At the PET-OMat-S (machine-learned potential) level, wurtzite AlSb [P63mc] shows an atomic volume of 30.2 Å³/atom. When AlSb (F-43m) is measured, the volume is 28.86 Å³/atom (diffraction).

At the r2SCAN+rVV10 level, Heusler MnNi2Sn [Fm-3m] shows a magnetization M of 1.11 μB per atom. Measurements on it find a saturation moment per atom of 1.012 μB (saturation magnetisation).

At the GW (G0W0@PBE) level, LaAlS$_3$ [I$\bar{4}$m2] shows a theoretical E$_{gap}$ of 1.57 eV.

At the SevenNet-l3i5+D3(BJ) (machine-learned potential) level, monoclinic ZrO2 [P21/c] (+1% uniaxial strain along [010]) shows an atomic volume of 12.0 Å³/atom. Measurements on unstrained ZrO2 (P21/c) find a volume of 11.72 Å³/atom (diffraction).

At the r2SCAN level, BaPbSn2O6 [P4/mmm] shows a ρ of 8.118 g cm⁻³, a ⟨d$_{NN}$⟩ of 2.218 angstrom and a cell parameter a of 4.109 angstrom.

At the PET-MAD-S 1.6 (machine-learned potential) level, ScInN$_2$ [R$\bar{3}$m] shows a lowest q = 0 optical phonon frequency ν$_{opt}$ (minus sign if imaginary) of 104.7 cm^-1.

At the LDA level, Cd2SeTe [R3m] shows an elastic modulus C$_{33}$ of 81.69 GPa, an elastic modulus C$_{44}$ of 12.38 GPa, a ν (Hill average) of 0.375, an aggregate compressional wave velocity V$_P$ of 3.489 km s⁻¹, a polycrystalline shear wave velocity of 1.561 km s⁻¹ and a Debye temperature from elastic wave velocities of 168.2 K.

At the PBE level, In$_4$HfZrSi$_2$O$_{14}$ [Cm] shows an atomic volume of 14.2 Å³/atom.

According to PW91, CdPb$_3$SeTe$_3$ [P4/mmm] (fixed CdHg$_3$SeTe$_3$ cell) has a theoretical E$_{gap}$ of 0.00 eV.

According to PBE, Zr$_6$Ir$_7$Ni$_8$Al$_8$ [Fm$\bar{3}$m] has a magnetization M of 0.00 μB per atom.

According to PET-MAD-S 1.6 (machine-learned potential), In$_3$GaP$_4$ [P$\bar{4}$3m] (under uniaxial strain of -3% in the [111] direction) has an atomic volume of 23.8 Å³/atom.

According to PBE, BaSrZrNbO$_6$ [P4mm] has an atomic volume of 14.3 Å³/atom.